When LiInBr2I2 in P2/m, no. 10 (+2% isotropic strain within the (100) plane) is calculated with PBE+D3(BJ), the lattice parameter along the a axis is 6.574 Å, the lattice constant b is 4.168 Å, the cell parameter along the c axis is 6.995 Å, the D_calc is 4.678 g/cm³, the mean NN distance is 2.790 Å and the minimum distance from I to its nearest neighbors is 2.965 Å.
When Nb4AsP3 in Cm (+3% biaxial strain in the (001) plane) is calculated with LDA, the lattice parameter along the a axis is 12.14 Å, the lattice constant b is 3.417 Å, the cell parameter along the c axis is 6.543 Å, the D_calc is 6.896 g/cm³, the mean NN distance is 2.540 Å and the minimum distance from P to its nearest neighbors is 2.528 Å.
We ran PBEsol on GaAl7N8 in Pmm2 (+1% uniaxial strain along [001]) and found that its lattice parameter along the a axis is 3.096 Å, its lattice constant b is 6.191 Å, its cell parameter along the c axis is 8.867 Å, its D_calc is 3.621 g/cm³, its mean NN distance is 1.898 Å and its minimum distance from Ga to its nearest neighbors is 1.939 Å.
When NbMoN2 in P-3m1, no. 164 (-0.8% isotropic strain within the (0001) plane) is calculated with PBE, the lattice parameter along the a axis is 2.873 Å, the cell parameter along the c axis is 5.789 Å, the D_calc is 8.706 g/cm³, the mean NN distance is 2.192 Å, the minimum distance from Mo to its nearest neighbors is 2.183 Å and the maximum first-shell Mo–neighbour separation r_max is 2.183 Å.
We ran PBE+U on Na2MnV2O7 in P-421m and found that its lattice parameter along the a axis is 8.530 Å and its cell parameter along the c axis is 5.269 Å.
When ordered Sn0.25Ge0.75Se in Pm, no. 6 (uniaxial strain ε = -2.4% along [010]) is calculated with rev-vdW-DF2, the lattice parameter along the a axis is 4.519 Å, the lattice constant b is 3.868 Å, the cell parameter along the c axis is 11.19 Å, the D_calc is 5.540 g/cm³, the mean NN distance is 2.611 Å and the minimum distance from Ge to its nearest neighbors is 2.573 Å.
We ran rev-vdW-DF2 on Ge2As2Te5 in P-3m1 (+0.8% biaxial strain in the (0001) plane) and found that its lattice parameter along the a axis is 4.183 Å, its cell parameter along the c axis is 16.53 Å, its D_calc is 6.185 g/cm³, its mean NN distance is 2.925 Å, its minimum distance from As to its nearest neighbors is 2.867 Å and its maximum first-shell As–neighbour separation r_max is 3.037 Å. In the lab, unstrained Ge2As2Te5 (trigonal, P-3m1) shows a = 4.084, c = 17.01 Å and a density of 6.3 g/cm³ (X-ray density).
We ran PBEsol on TaNb2C3 in P-6m2, no. 187 and found that its lattice parameter along the a axis is 3.685 Å, its cell parameter along the c axis is 13.17 Å, its D_calc is 8.638 g/cm³ and its mean NN distance is 2.127 Å.
We ran PBEsol on monoclinic ZnWO4 (uniaxial strain ε = -1.5% along [100]) and found that its lattice parameter along the a axis is 4.601 Å, its lattice constant b is 5.751 Å, its cell parameter along the c axis is 4.946 Å, its D_calc is 7.947 g/cm³, its mean NN distance is 1.879 Å and its minimum distance from Zn to its nearest neighbors is 2.031 Å. In experiments on ZnWO4 (P2/c), a = 4.698, b = 5.722, c = 4.928 Å (powder XRD, on the paper's own axes). In experiments on unstrained ZnWO4 (P2/c), the density is 7.87 g/cm³.
When FeNi2ZnAl2 in Pm is calculated with PBE, the lattice parameter along the a axis is 6.357 Å, the lattice constant b is 2.940 Å, the cell parameter along the c axis is 8.095 Å, the D_calc is 6.742 g/cm³, the mean NN distance is 2.473 Å and the angle between the a and c axes of the conventional cell is 107.7 °.
We ran PBE on Lu4AlNbO10 in Cc (+1.5% biaxial strain in the (001) plane) and found that its lattice parameter along the a axis is 15.08 Å, its lattice constant b is 6.957 Å, its cell parameter along the c axis is 10.59 Å, its D_calc is 6.897 g/cm³, its mean NN distance is 1.942 Å and its minimum distance from Al to its nearest neighbors is 1.779 Å.
When PtPdNi2Ge4 in Pm, no. 6 is calculated with PBEsol, the lattice parameter along the a axis is 5.541 Å, the lattice constant b is 3.523 Å, the cell parameter along the c axis is 5.964 Å, the D_calc is 10.12 g/cm³, the mean NN distance is 2.394 Å and the angle between the a and c axes of the conventional cell is 90.06 °.
We ran PBE on K2NaMnAs2 in Ibam, no. 72 and found that its lattice parameter along the a axis is 6.953 Å, its lattice constant b is 14.83 Å and its cell parameter along the c axis is 6.587 Å.
We ran PBE on Ti2NbN3 in P-3m1 (-0.75% uniaxial strain along [0001]) and found that its lattice parameter along the a axis is 3.040 Å, its cell parameter along the c axis is 7.467 Å, its D_calc is 6.408 g/cm³, its mean NN distance is 2.134 Å, its minimum distance from Ti to its nearest neighbors is 2.116 Å and its maximum first-shell Ti–neighbour separation r_max is 2.137 Å.
We ran PBE on BaSrTi2O6 in P4/mmm and found that its lattice parameter along the a axis is 3.987 Å, its cell parameter along the c axis is 7.970 Å, its D_calc is 5.462 g/cm³ and its mean NN distance is 2.146 Å.
When Bi2S2ICl in Pmn21 is calculated with r2SCAN+D3(BJ), the lattice parameter along the a axis is 4.089 Å, the lattice constant b is 8.469 Å, the cell parameter along the c axis is 9.819 Å, the D_calc is 6.294 g/cm³ and the mean NN distance is 2.747 Å.